First-principles data

According to DFT-PBEsol, the titanium molybdenum sulfide TiMoS₃ (P2₁/m, No. 11) (under biaxial strain of -1.5% in the (001) plane) has a DOS within ~0.2 eV of EF of 0.326 states/eV per atom, an E_strain of 4.944 meV atom⁻¹ and an average in-plane stress (tensile positive) of -3.186 GPa.
According to PBE+D3(BJ), HfWS2Se2 (P3m1) (at 2 GPa) has a mean atomic volume of 20 A^3/atom.
At the DFT (LDA) level, the zinc manganese telluride ZnMnTe₂ (Pmmm, No. 47) (under biaxial strain of +0.75% in the (010) plane) shows a mean atomic volume of 22 A^3/atom.
According to EAM (force field), CoNi₃Al₄ intermetallic (P4/mmm, No. 123) (under biaxial strain of -0.75% in the (001) plane) has a mean atomic volume of 13 A^3/atom.
According to B3LYP+D3(BJ)-ATM, GaAlN2 (Pmn21) has a theoretical minimum direct band gap of 4.344 eV.
At the PET-OMAD-S (machine-learned potential) level, fluorite calcium difluoride (-0.75% uniaxial deformation along [110]) (remark: without LO-TO splitting) shows a highest Γ-point phonon frequency of 320 cm-1. Measurements on unstrained CaF2 (fluorite, Fm-3m) find a highest zone-centre phonon of 320 cm⁻¹ (Raman spectroscopy).
At the DFT-PBEsol level, cesium metaniobate (CsNbO₃) (Amm2, No. 38) shows a mh* (harmonic average over directions) of 2.281 m_e.
According to DFT (LDA), hafnium(IV) chloride (HfCl₄) (P2/c, No. 13) (-0.5% uniaxial deformation along [001]) (remark: doubtful: the differences between the cells may be largely numerical noise or rounding) has a mh* (harmonic average over directions) of 1.562 m_e.
According to r2SCAN+D3(BJ), Ca2InTaO6 (P4/mmm) has an E_f of -2.8 eV/atom.
At the r2SCAN+D3(BJ) level, In₂TeP (Imma, No. 74) (P = 4 GPa) shows a largest P–ligand distance in the first coordination shell of 2.670 Å and a volume strain εV of -9.602 %.
According to PET-OMat-S (machine-learned potential), CoAl₃ intermetallic (P4/mmm, No. 123) (+1.2% uniaxial deformation along [100]) (remark: without LO-TO splitting) has a highest Γ-point phonon frequency of 294 cm-1.
According to DFT-r2SCAN, the platinum iridium silicide PtIrSi₂ (Pm, No. 6) has a mean atomic volume of 15 A^3/atom.
According to EAM (force field), FeCo₂Pt intermetallic (Pmm2, No. 25) has a VRH shear modulus G of 44.59 GPa, a VRH-averaged elastic modulus E of 124.7 GPa, a Poisson's ratio νH in the Hill approximation of 0.398, a polycrystalline longitudinal elastic wave velocity vl of 4.462 km/s, a polycrystalline shear wave velocity of 1.839 km/s and a θD from elastic constants of 273.6 K.
According to PW91, the yttrium indium nitride Y₂InN₃ (P-3m1, No. 164) has a lowest zone-center optical phonon frequency (negative if imaginary) of 88.83 cm-1.
According to DFT-PBE, cubic Laves phase LaPt₂ has a mean atomic volume of 20 A^3/atom. Measurements on it find a volume of 19.43 Å³/atom (diffraction).
At the r2SCAN+D3(BJ) level, H₂CdO₂ (P-3m1, No. 164) shows a theoretical energy gap of 2.2 eV. When H2CdO2 (P-3m1) is measured, the band gap is 4.45 eV (nanostructure, 40 nm, optical absorption).